DFT results

crystal; space group; case; functional; remark; result; experiment
NiSi (nickel monosilicide); Pmmn, orthorhombic; (010)-oriented surface, film 9.8 angstroms in thickness; LDA (VWN); doubtful: it includes the strain energy of another functional's geometry; γ_surf 2.0 J/m^2; -
monoclinic tantalum trisulfide; -; -; PBE+D3(BJ); -; density of states within about 0.4 eV of the Fermi energy 0.121 states/eV per atom; -
As1 B3 Sb2(100) slab; Imm2, orthorhombic; film 7.2 angstroms in thickness; PBE0@PBE; -; electron affinity χ 3.9 eV; -
ilmenite zinc metastannate; -; -; PBE; -; ΔE_f -1.5 eV atom⁻¹; -
Ge1 O8 Si3; Cmmm, orthorhombic; neutral missing O atom (site 2 of 3), calculated in a cell of 24 atoms; HSE06@PBE; -; "computed largest energy gap near the Fermi level 4.029 eV; computed HOMO-LUMO gap 4.029 eV"; -
In1 Mn1 O3; P63/mmc, hexagonal; neutral missing O atom (3-fold site), calculated in a cell of 30 atoms; PBEsol; not the ground state; "average outward displacement of the defect's nearest neighbors 0.023 angstrom; maximum host-atom displacement Δr_max 0.098 angstrom"; -
Li3Zn; Fm-3m; -; r2SCAN; -; density of states within about 0.4 eV of the Fermi energy 0.404 states/eV per atom; -
B1 lithium fluoride; -; neutral native F interstitial, 32-atom supercell, Li-rich conditions; r2SCAN; -; E_form 8.4 eV; -
Au1 Ni2 Sn1; Fm-3m, cubic; -; PET-OMat-S (machine-learned potential); -; mean atomic volume 15 Å^3/atom; -
Cs (cesium); Im-3m, cubic; -; PBEsol; -; mean atomic volume 108 Å^3/atom; volume 110.45 Å³/atom (5 K, diffraction)
HfTiN2; P4/mmm; (110) surface, 11.1 Å film; PBE; -; γ_surf 1.3 J/m^2; -
tetragonal strontium nickel molybdate; -; substitutional N impurity at the O site (4-fold site), doped with 16.7% nitrogen; PBEsol; -; "net magnetic moment of the simulation cell (spin only) 1 μ_B; maximum atom-resolved spin moment 0.757 μ_B"; -
Hf1 Si1 Ta1(010) slab; Amm2, orthorhombic; film 5.3 angstroms in thickness; PBEsol; -; density of states within about 0.2 eV of the Fermi energy 0.658 states/eV per atom; -
diamond cubic silicon; -; neutral single vacancy, calculated in a cell of 54 atoms; PBE0; -; "net magnetic moment of the simulation cell (spin only) 2 μ_B; maximum atom-resolved spin moment 0.159 μ_B"; -
Mo1 Se4 Ti1; P-6m2, hexagonal; -; GFN1-xTB (tight binding); doubtful: it relaxed to a cell whose proportions differ from the given one's by over 8%; density of states within about 0.4 eV of the Fermi energy 0.602 states/eV per atom; -
Ge2 N4 Si1; R3m, rhombohedral; substitutional Sb impurity at the Ge site (4-fold site), 1 of 8 replaced; PBEsol; -; "unit cell dimension a 5.780 angstrom; unit-cell edge length c 14.12 angstrom"; -
Ga2AlAs3; P3m1; (11-20) surface, 6.1 Å film; PBEsol; -; ionization potential 5.2 eV; -
wurtzite GaP; P63mc; (10-10) surface, 6.7 Å film; PBE; -; "average nearest-neighbor distance ⟨d_NN⟩ 2.321 angstrom; vertical distance between the film's topmost and bottommost nuclei 4.953 angstrom; minimum atomic pair distance r_min 2.281 angstrom"; -
Mo1 S2 Se2 V1; P3m1, trigonal; neutral missing S atom (next to 3 Mo), calculated in a cell of 24 atoms; LDA; -; "density of states within about 0.4 eV of the Fermi energy 0.503 states/eV per atom; near-E_F spin polarization -0.42 %; net magnetic moment of the simulation cell (spin only) 0.128 μ_B; maximum atom-resolved spin moment 0.033 μ_B"; -
S1 Se1 Sn1; P3m1, trigonal; 2D sheet, 1-layer slab; PBE0@PBE; -; computed direct band gap 2.819 eV; -
Ta2ReMoS8; Cm; -; PBE+D3(BJ); -; computed E_gap 0.0 eV; -
CaMnO3; Pnma; (100) surface, 5.3 Å film; PBEsol; not the ground state; γ_surf 1.0 J/m^2; -
C5 Ge1 Si6; Pmm2, orthorhombic; neutral native Ge interstitial, pure-element reservoirs, 48-atom supercell; MACE-MPA-0 (machine-learned potential); -; E_form 4.5 eV; -
WN (tungsten mononitride); P63mc, hexagonal; substitutional C impurity at the N site, 1 of 18 replaced; r2SCAN; -; density of states within about 0.4 eV of the Fermi energy 0.623 states/eV per atom; -